Simulation summary

We ran rVV10 on thiourea (CH₄N₂S) phase VI (at 1 GPa) and found that its volume is 9.9 Å³ per atom.

When Cu2ZnGeS3Te (space group P1) (at 4 GPa) is calculated with hybrid DFT (HSE06), the volume is 19.7 Å³ per atom.

We ran hybrid DFT (HSE06) on rock-salt CdS (space group Fm-3m) and found that its computed band gap E_g is 1.23 eV. In the lab, CdS (phase not stated) shows a band gap of 2.4 eV (bulk crystal).

When In₃AsS₃ (space group P2₁/m) is calculated with DFT (r2SCAN) (remark: without LO-TO splitting), the ω_max(Γ) is 340 cm^-1.

When ZrNb₂ReS₈ (space group P3m1) (sheared by +6.75% between the [11̄00] and [112̄0] axes) is calculated with rev-vdW-DF2, the electronic density of states near the Fermi level (within about 0.4 eV) is 0.560 states/eV per atom, the strain energy is 10.00 meV/atom and the shear stress component is 2.733 GPa.

When Au₂AgSn₄ (space group R3̄m) (at 4.5 GPa) is calculated with PET-MAD-S 1.6 (machine-learned potential), the volume is 22.8 Å³ per atom.

When NiMoF₆ (space group R3̄) is calculated with MACE-MPA-0 (machine-learned potential), the lowest optical-branch frequency at the BZ center (negative for an imaginary mode) is 87.36 cm^-1.

When BeP2 (space group P21/c) (at 5 GPa) is calculated with hybrid DFT (HSE06), the cell length a is 8.032 Å, the lattice parameter b is 6.742 Å, the lattice constant c is 6.929 Å, the theoretical density is 2.573 g/cm^3, the ⟨d_NN⟩ is 2.099 Å and the minimum distance from Be to its nearest neighbors is 2.085 Å. In experiments on BeP2 (phase not stated) at ambient pressure, the density is 2.49 g/cm³.

We ran DFT (r2SCAN) on Nb2Se3 (space group P21/m) (+3% shear strain between [001] and [010]) and found that its ⟨d_NN⟩ is 2.573 Å, its minimum distance from Se to its nearest neighbors is 2.516 Å and its longest Se bond length in the first coordination shell is 3.032 Å.

We ran DFT (PBEsol) on PtCoAl (space group Pnma) and found that its lowest optical-branch frequency at the BZ center (negative for an imaginary mode) is 52.18 cm^-1.

We ran hybrid DFT (HSE06) on V2InO6 (space group C2/m) (+0.75% biaxial strain in the (001) plane) and found that its magnetization M is 0.11 μ_B/atom.

When tetragonal lead(II) oxide (+1% [110] uniaxial strain) is calculated with r²SCAN+rVV10, the volume is 19.9 Å³ per atom. Experiment gives unstrained PbO (P4/nmm) a volume of 19.83 Å³/atom (295 K, diffraction).